DFT results

Within PET-MAD-S 1.6+D3(BJ) (machine-learned potential), a neutral S interstitial in Sb6SSe4Te4 [Cm] (30-atom cell, from the pure elements) is found to have a defect formation enthalpy ΔH_f of 0.94 eV.
The (100) face of TiMoC [No. 119] (4.3 Å thick) was studied in DFT (PBE), where its WF equals 3.92 eV.
Within DFT (PBE), AuAg3 [No. 166] is found to have a formation energy from the elements of -0.02 eV/atom.
The (010) face of TiSiO4 [No. 65] (9.4 Å thick) was studied in HSE03, where its computed E_gap equals 1.78 eV.
Au on the Ni site (Au_Ni) in Co3NiSi4 [No. 146] (substituted fraction x = 1/4) was studied in r2SCAN meta-GGA, where its near-Fermi-level density of states (DOS, window half-width ≈ 0.4 eV) equals 0.354 states/eV per atom.
Within DFT (PBEsol), the (11-20) face of PdHfO3 [No. 148] (11.0 Å thick) (remark: doubtful: the cells may differ in a second way, such as a distortion that only some of them made, so their differences needn't come from the stated change) is found to have an ionization potential (IP) of 5.86 eV.
The neutral Th vacancy (V_Th) in ThO2 [No. 62] (calculated in a cell of 24 atoms) was studied in r2SCAN+D3(BJ)-ATM, where its net magnetic moment of the simulation cell (spin only) equals 4 Bohr magnetons and its largest local magnetic moment (spin contribution) equals 0.868 Bohr magnetons.
A (010) thin film of Ga3Sn (about 8 Å thick, orientation given in the ordered crystal's axes, with lead in place of the outermost tin) was studied in DFT (PBE), where its near-Fermi-level density of states (DOS, window half-width ≈ 0.2 eV) equals 0.253 states/eV per atom.
Al3InGa4As8 [No. 160] was studied in DFT (PBEsol), where its hole conductivity effective mass (directional harmonic mean) equals 0.112 m_0 and its mixing enthalpy with respect to R3m InGaAs2 and R3m AlGaAs2 equals 2.970 meV per atom.
A nanosheet of LiO4I [No. 88] (4-layer-thick film) was studied in PBE+D3(BJ), where its average nearest-neighbour interatomic distance equals 1.837 Å, its thickness t measured between outermost atomic centres equals 11.18 Å and its average spacing between adjacent layers equals 3.010 Å.
A (0001) thin film of Au2InGa2 (about 13 Å thick, orientation given in the ordered crystal's axes, with aluminum in place of the outermost gallium) was studied in DFT (PBEsol), where its WF equals 4.17 eV.
Within PET-OMat-S (machine-learned potential), CsI [Fm-3m] is found to have a formation energy from the elements of -1.67 eV/atom. As measured, CsI (Pm-3m) has a formation enthalpy of -337 kJ/mol, or -1.75 eV/atom (298 K).
The (110) face of ZnSe (6.0 Å thick) was studied in HSE06@PBE, where its computed E_gap equals 2.92 eV. When bulk ZnSe (F-43m) is measured, the band gap is 2.58 eV (298 K, direct).
A (100) film of In (about 8 Å thick, with Sn for the outermost In) was studied in DFT (PBE), where its WF equals 3.96 eV.
ordered SnAs0.75P0.25 [No. 221] was studied in DFT (PBEsol) (remark: doubtful), where its near-Fermi-level density of states (DOS, window half-width ≈ 0.4 eV) equals 0.351 states/eV per atom.
Within DFT (PBE), cubic SrTiO3 [Pm-3m] is found to have a computed E_gap of 1.93 eV. In experiments on SrTiO3 (Pm-3m), the band gap is 3.1 eV (powder, diffuse reflectance).
Pd4Te5Se3 [P3m1] was studied in DFT (PBEsol), where its volume per atom equals 22.1 A^3/atom.
A nanosheet of 2H-WSSe [No. 186] (1-layer) was studied in rev-vdW-DF2 (remark: doubtful), where its CBM effective mass equals 0.35 m_0.
Within r2SCAN meta-GGA, the (010) face of PtNiGe2 [No. 26] (12.1 Å thick) is found to have a near-Fermi-level density of states (DOS, window half-width ≈ 0.2 eV) of 0.534 states/eV per atom.
Within DFT (PBE), the (111) face of Cu (4.2 Å thick) is found to have a near-Fermi-level density of states (DOS, window half-width ≈ 0.2 eV) of 0.350 states/eV per atom.
Within DFT (PBEsol), Ga on the Sn site (Ga_Sn) in MgSnO3 [No. 155] (25% Ga doping) is found to have a net magnetic moment of the simulation cell (spin only) of 0.998 Bohr magnetons and a largest local magnetic moment (spin contribution) of 0.173 Bohr magnetons.
Within DFT (PBE), the (100) face of PdPt [No. 129] (4.1 Å thick) is found to have a near-Fermi-level density of states (DOS, window half-width ≈ 0.2 eV) of 2.462 states/eV per atom.
Within SevenNet-l3i5 (machine-learned potential), AgNiIn4 [No. 97] is found to have a volume per atom of 20.9 A^3/atom.
Within DFT (PBEsol), neutral antisite Ag on the Mg sublattice (Ag_Mg) in MgAgSb [No. 119] (+1.2% biaxial strain in the (001) plane, 24-atom supercell) is found to have a near-Fermi-level density of states (DOS, window half-width ≈ 0.4 eV) of 0.193 states/eV per atom.